Simulation summary

1. rh-In₂O₃: PBEsol+U calculated maximum gap around the Fermi energy 1.160 eV, calculated gap between the highest occupied and lowest unoccupied levels 1.160 eV; vs experiment: optical gap 3.7 eV (corundum (α))
2. Ca₄MgS₅ [Immm, No. 71], neutral native Ca interstitial (Caᵢ), supercell of 30 atoms: HSE calculated maximum gap around the Fermi energy 3.488 eV, calculated gap between the highest occupied and lowest unoccupied levels 0.000 eV
3. GeAs₂Te₄ [R3̄m, No. 166], In at the As position (InAs), 1/8 substitution: HSE calculated maximum gap around the Fermi energy 0.387 eV, calculated gap between the highest occupied and lowest unoccupied levels 0.387 eV
4. Pt₃S₄Te₂ [C2/m, No. 12]: HSE06+D3(BJ) calculated maximum gap around the Fermi energy 0.548 eV, calculated gap between the highest occupied and lowest unoccupied levels 0.548 eV
5. KLaTi₂O₆ [C2/m, No. 12], S at the O position (SO) (4-fold site), 1/18 substitution: DD-r²SCANH calculated maximum gap around the Fermi energy 5.763 eV, calculated gap between the highest occupied and lowest unoccupied levels 5.763 eV
6. Zr2Br5Cl [Amm2], neutral Zr interstitial, 32-atom cell: HSE06+D3(BJ) (remark: doubtful) calculated maximum gap around the Fermi energy 0.213 eV
7. CaLaAgSe₃ [P2₁/m, No. 11], neutral Se vacancy (VSe) (next to 1 Ag), supercell of 24 atoms: B3LYP calculated maximum gap around the Fermi energy 1.742 eV, calculated gap between the highest occupied and lowest unoccupied levels 1.742 eV
8. BiSb5SeTe8 [P1]: PBEsol+D3 calculated maximum gap around the Fermi energy 0.270 eV, calculated gap between the highest occupied and lowest unoccupied levels 0.270 eV
9. Ti₃SiO₈ [Cm, No. 8], neutral Ti vacancy (VTi) (5-fold site), supercell of 36 atoms: GGA-PBEsol calculated maximum gap around the Fermi energy 1.962 eV, calculated gap between the highest occupied and lowest unoccupied levels 0.207 eV
10. ordered PtS₀.₅Se₁.₅, Te at the Se position (TeSe) (site 2 of 2) in a sheet, 1/12 substitution: HISS+SOC calculated maximum gap around the Fermi energy 2.002 eV, calculated gap between the highest occupied and lowest unoccupied levels 2.002 eV
11. hexagonal BaTiO₃, Na at the Ba position (NaBa) (site 1 of 2), 1/6 substitution: HISS (remark: doubtful) calculated maximum gap around the Fermi energy 2.814 eV; vs experiment: undoped BaTiO3 (tetragonal, P4mm): band gap 3.2 eV
12. ordered Hf₀.₆Ti₀.₄S₂, P at the S position (PS) (site 3 of 5) in a sheet, 1/20 substitution: r²SCAN calculated maximum gap around the Fermi energy 0.745 eV, calculated gap between the highest occupied and lowest unoccupied levels 0.000 eV
13. Sc₂Bi₃SbTe₉ [Cm, No. 8], Zr at the Bi position (ZrBi) (site 1 of 3), Zr doping level: 11.1%: HSE06+D3(BJ) (remark: doubtful) calculated maximum gap around the Fermi energy 0.848 eV
14. orthorhombic CaZrO3 [Pnma], Au substituting for Zr, 1 in 8: GGA-PBEsol calculated maximum gap around the Fermi energy 1.685 eV, calculated gap between the highest occupied and lowest unoccupied levels 0.000 eV
15. Ba₂LaNbO₆ [C2/m, No. 12], Lu at the La position (LuLa), 1/4 substitution: HSE calculated maximum gap around the Fermi energy 4.576 eV, calculated gap between the highest occupied and lowest unoccupied levels 4.576 eV
16. Hf₂SnS₄Se₂ [P3m1, No. 156]: DSH+SOC calculated maximum gap around the Fermi energy 1.406 eV, calculated gap between the highest occupied and lowest unoccupied levels 1.406 eV
17. ilmenite-type ZnGeO3 [R-3]: GW (G0W0 from r²SCAN) calculated maximum gap around the Fermi energy 4.823 eV, calculated gap between the highest occupied and lowest unoccupied levels 4.823 eV
18. Cu₃NbS₂Te₂ [Cmm2, No. 35], O at the S position (OS), 1/8 substitution: r²SCANh calculated maximum gap around the Fermi energy 1.738 eV, calculated gap between the highest occupied and lowest unoccupied levels 1.738 eV
19. ordered ZnSe₀.₂Te₀.₈ [I4̄m2, No. 119]: optB88-vdW calculated maximum gap around the Fermi energy 1.018 eV, calculated gap between the highest occupied and lowest unoccupied levels 1.018 eV
20. ordered HfSn₀.₅Ge₀.₅O₄ [Pm, No. 6]: HSE calculated maximum gap around the Fermi energy 4.006 eV, calculated gap between the highest occupied and lowest unoccupied levels 4.006 eV
21. Ba3Ti3PO8 [P1], far pair: r²SCAN+SOC calculated maximum gap around the Fermi energy 1.173 eV, calculated gap between the highest occupied and lowest unoccupied levels 1.173 eV
22. RbUO₃ [Pm3̄m, No. 221]: r²SCAN calculated maximum gap around the Fermi energy 1.481 eV, calculated gap between the highest occupied and lowest unoccupied levels 1.274 eV
23. Sr₂Sb₂O₇ [Imma, No. 74]: HSE calculated maximum gap around the Fermi energy 3.409 eV, calculated gap between the highest occupied and lowest unoccupied levels 3.409 eV; vs experiment: band gap 3.86 eV
24. Sn₃ZnO₄ [Amm2, No. 38], Sb at the Zn position (SbZn) (site 1 of 2), 1/4 substitution: rVV10 calculated maximum gap around the Fermi energy 0.807 eV, calculated gap between the highest occupied and lowest unoccupied levels 0.000 eV
25. Rb₂PdF₂Cl₂ [Cmmm, No. 65], neutral native Cl interstitial (Clᵢ), supercell of 28 atoms: vdW-DF2 (remark: doubtful: the result may have an error that comes from the set-up or the analysis) calculated maximum gap around the Fermi energy 0.689 eV
26. Ca2CrNbO6 [P21/c], neutral Nb-on-Ca antisite, 40-atom cell: r²SCAN+rVV10 (remark: not the ground state) calculated maximum gap around the Fermi energy 1.065 eV, calculated gap between the highest occupied and lowest unoccupied levels 0.297 eV
27. CdI2-type HfSe₂, In at the Hf position (InHf), In doping level: 11.1%: TASK calculated maximum gap around the Fermi energy 1.411 eV, calculated gap between the highest occupied and lowest unoccupied levels 0.000 eV; vs experiment: undoped HfSe2 (CdI2-type layered hexagonal, P-3m1): band gap 1.22 eV (single crystal, 300 K, optical absorption)
28. ordered In₀.₁₂₅Ga₀.₈₇₅P₀.₁₂₅Sb₀.₈₇₅ [Cm, No. 8], Sn at the Ga position (SnGa) (site 6 of 7), 1/14 substitution: HSE calculated maximum gap around the Fermi energy 0.480 eV, calculated gap between the highest occupied and lowest unoccupied levels 0.000 eV
29. BiTe₂Br₄ [P1̄, No. 2], I at the Te position (ITe) (site 2 of 2), 1/8 substitution: HSE06+D3(BJ) (remark: doubtful) calculated maximum gap around the Fermi energy 0.745 eV
30. BiCrS3 [P-1], Ti substituting for Bi, 1 in 6: r²SCAN calculated maximum gap around the Fermi energy 0.406 eV, calculated gap between the highest occupied and lowest unoccupied levels 0.406 eV
31. CuMoO4-III [P-1], Re substituting for Cu, 1 in 4: r²SCAN (remark: not the ground state; doubtful: the run may have ended in a false, metastable or unconverged electronic or spin state) calculated maximum gap around the Fermi energy 0.357 eV, calculated gap between the highest occupied and lowest unoccupied levels 0.000 eV
32. rhombohedral Bi₂Te₃, Sc at the Bi position (ScBi), 1/14 substitution: GGA-PBEsol calculated maximum gap around the Fermi energy 0.565 eV, calculated gap between the highest occupied and lowest unoccupied levels 0.565 eV; vs experiment: undoped Bi2Te3 (R-3m): band gap 0.15 eV (0 K)